First-principles data

Cr4BC in P4/mbm | hybrid DFT (HSE06) | volume per atom: 8.8 Å3/atom
Y3Cu4Ge4 in Immm, uniaxial [001] strain of +3% | DFT (r2SCAN) | first-shell Cu bond distance (max.): 2.634 Å | mean lateral strain ε_lat: -0.554 %
ordered In0.25Ga0.75TlSe2 in P3m1, -0.5% isotropic strain within the (0001) plane | r2SCAN+D3(BJ) | strain component in the direction normal to (0001): 0.317 %
C16H12N8Te2 in P-1 | DFT (LDA) (remark: doubtful: it includes the strain energy of another functional's geometry) | formation enthalpy: 0.07 eV atom⁻¹
NbMoF6 in P4/mmm | MS-B86bl | near-Fermi-level density of states (DOS, window half-width ≈ 0.2 eV): 0.274 states/eV per atom | spin polarization around the Fermi energy: -100 % | largest local magnetic moment (spin contribution): 2.501 μ_B
TiAl5TaCr2 in Cm | DFT (r2SCAN) | volume per atom: 14.6 Å3/atom
MnP-type palladium monosilicide | optB88-vdW | near-Fermi-level density of states (DOS, window half-width ≈ 0.2 eV): 0.245 states/eV per atom
Au2Ag6P in Immm | PET-OMAD-S (machine-learned potential) | arithmetic mean of the Voigt and Reuss shear moduli: 29.52 GPa | aggregate Young's modulus Y (VRH): 81.94 GPa | Poisson's ratio from the Hill-averaged bulk and shear moduli: 0.388 | longitudinal wave velocity of the polycrystalline aggregate: 3.667 km/s | transverse elastic wave velocity in the polycrystal: 1.570 km/s | elastic Debye temperature θD: 207.4 K
LiTiPtGa in F-43m, keeping the LiZrPtGa lattice | DFT-PBEsol | computed minimum direct energy gap: 1.389 eV
AuBe5-type UNi5, (111)-plane biaxial strain: +4.5%, cell clamped out of plane | DFT-PBEsol | strain energy: 67.17 meV per atom | average in-plane normal stress (+ tensile, − compressive): 17.25 GPa
V3Mo2Cr4 in P-3m1, shear strain of +4.5% between the [1-100] and [11-20] directions | vdW-DF2 | near-Fermi-level density of states (DOS, window half-width ≈ 0.2 eV): 0.606 states/eV per atom
ZnCdTaN3 in Cm | DFT (r2SCAN) | computed E_gap: 1.91 eV
ordered CuTe0.5S0.5 in Cmc21 | hybrid DFT (HSE06) | near-Fermi-level density of states (DOS, window half-width ≈ 0.2 eV): 0.096 states/eV per atom
Ag2CdSnSSe3 in Cm | hybrid DFT (HSE06) | computed E_gap: 0.84 eV
wurtzite zinc telluride, -0.8% isotropic strain within the (10-10) plane | hybrid DFT (HSE06) | c-axis length: 7.071 Å | mass density: 5.585 g/cc | mean distance to the closest neighbouring atom: 2.649 Å | minimum first-shell distance around Te: 2.649 Å | first-shell Te bond distance (max.): 2.656 Å | strain component in the direction normal to (10-10): 0.580 % [experiment: unstrained ZnTe (hexagonal high-temperature form, P63mc): a = 4.31, c = 7.09 Å (high-temperature form, above 430 C); unstrained ZnTe (zincblende, F-43m): density = 5.72 g/cm³ (300 K)]
WSiSe in P4/nmm | hybrid DFT (HSE06) (remark: doubtful: it includes the strain energy of another functional's geometry) | formation enthalpy: -0.09 eV atom⁻¹
HfTiAg3 in P4mm | DFT-PBEsol | near-Fermi-level density of states (DOS, window half-width ≈ 0.2 eV): 0.499 states/eV per atom | spin polarization around the Fermi energy: 4.45 % | largest local magnetic moment (spin contribution): 0.452 μ_B
AuCu2GaTe4 in Pmm2 | DFT (r2SCAN) | near-Fermi-level density of states (DOS, window half-width ≈ 0.4 eV): 0.532 states/eV per atom | configurational energy (I-42m ordering taken as zero): 4.503 meV per atom
pyrite-type platinum diphosphide | DFT (LDA) | volume per atom: 15.2 Å3/atom [experiment: volume = 15.40 Å³/atom (diffraction)]
C8H6N2O2S4 in P-1, at 3 GPa | r2SCAN+D3(BJ) | computed E_gap: 0.94 eV
Ba2CoNi3P8 in P-4m2 | SevenNet-l3i5 (machine-learned potential) | arithmetic mean of the Voigt and Reuss shear moduli: 33.27 GPa | aggregate Young's modulus Y (VRH): 89.17 GPa | elastic constant C11: 145.0 GPa | elastic constant C12: 74.36 GPa | elastic constant C13: 67.04 GPa | elastic constant C33: 131.5 GPa
Rb3TaSeTe3 in R3m | DFT (r2SCAN) | mass density: 4.421 g/cc | mean distance to the closest neighbouring atom: 2.847 Å | lattice constant a: 12.63 Å | c-axis length: 7.337 Å | ⟨d⟩ from the Ta site to its 4 NNs: 2.571 Å
MnCo4Al5 in P4/mmm, keeping the MnCo4Ga5 lattice | AM05 | near-Fermi-level density of states (DOS, window half-width ≈ 0.2 eV): 0.428 states/eV per atom | spin polarization around the Fermi energy: 3.24 % | largest local magnetic moment (spin contribution): 2.212 μ_B
VNi6Ge6 in P6/mmm | MACE-MPA-0 (machine-learned potential) | volume per atom: 13.2 Å3/atom